Simulation summary

Task: estimate the WC result for In5Sb3S3 in Pmm2 (with the lattice vectors of In5As3S3).
Answer: calculated VBM–CBM gap 0.00 eV

Q: What does WC give for Sb2Te2Se in Immm?
A: The calculated VBM–CBM gap is 0.00 eV.
As measured, Sb2Te2Se (R-3m) has a band gap of 0.34 eV (296 K, optical transmission).

Q: What does r2SCAN meta-GGA give for hanawaltite (Hg7O3Cl2) (under biaxial strain of +1% in the (001) plane)?
A: The volume per atom is 22.8 Å³/atom.
Experimentally, unstrained Hg7O3Cl2 (Pbcm) has a volume of 22.09 Å³/atom (diffraction).

Q: What does GFN1-xTB (tight binding) give for Ag15Pt in P-6m2?
A: The Hill-averaged shear modulus G_H is 24.87 GPa, the Young's modulus (Voigt–Reuss–Hill average) is 69.74 GPa, the elastic tensor component C11 is 153.8 GPa, the elastic tensor component C12 is 109.2 GPa, the elastic tensor component C13 is 93.49 GPa and the elastic tensor component C33 is 166.3 GPa.

Task: estimate the HSE06 hybrid DFT result for tungstia in P-42_1m (ε_[001] = -1.6%, uniaxial) (remark: doubtful).
Answer: electron band mass 0.41 m_e
Measurements on unstrained WO3 (P21/c) find an electron mass of 0.9 m_e (298 K, approximate value).

Task: estimate the DFT (PBEsol) result for Au3Pd4Nb in I4/mmm.
Answer: calculated VBM–CBM gap 0.00 eV

Q: What does DFT (PBEsol) give for Cr4Cu2CN in Pmm2 (-0.75% uniaxial strain along [001])?
A: The DOS within ~0.2 eV of E_F is 0.721 states/eV per atom, the largest atomic spin magnetic moment is 0.642 Bohr magnetons, the strain energy per atom is 0.672 meV per atom and the uniaxial tensile stress (negative in compression) is -2.950 GPa.

Task: estimate the r2SCAN meta-GGA result for Al3GaIn3P7 in R3m.
Answer: harmonic mean of the directional hole effective masses 0.323 m_e

Task: estimate the HSE06 hybrid DFT result for indium antimonate in Cmcm.
Answer: ρ 5.658 g/cm3, average nearest-neighbor distance 1.902 Å, lattice parameter a 5.845 Å, cell length b 8.819 Å, lattice parameter c 6.845 Å and average nearest-neighbor distance at the 4-coordinate Sb site 1.873 Å
As measured, InSbO4 (monoclinic) has a density of 6.89 g/cm³.

Q: What does r2SCAN meta-GGA give for caesium dihydrogen phosphate in Fdd2?
A: The volume per atom is 14.7 Å³/atom.
In the lab, CsH2PO4 (P21/m) shows a volume of 14.67 Å³/atom (diffraction).

Q: What does DFT (PBEsol) give for AgPbI3 in Cmcm?
A: The volume per atom is 34.6 Å³/atom.

Q: What does WC give for TiCuInCl6 in P312?
A: The calculated VBM–CBM gap is 0.17 eV.

Q: What does SG4 give for Mo2W2SeTe7 in P3m1 (remark: doubtful: it includes the strain energy of another functional's geometry)?
A: The formation energy is -0.25 eV/atom.

Q: What does optB88-vdW give for CdTe in Pnma?
A: The volume per atom is 34.2 Å³/atom.
In experiments on CdTe (F-43m), the volume is 34.01 Å³/atom (diffraction).

Q: What does HSE06 hybrid DFT give for GeMn2F6 in P-31m?
A: The formation energy is -2.57 eV/atom.

Q: What does SevenNet-l3i5 (machine-learned potential) give for PdCoB2 in Pmc2_1?
A: The K_0 is 224 GPa.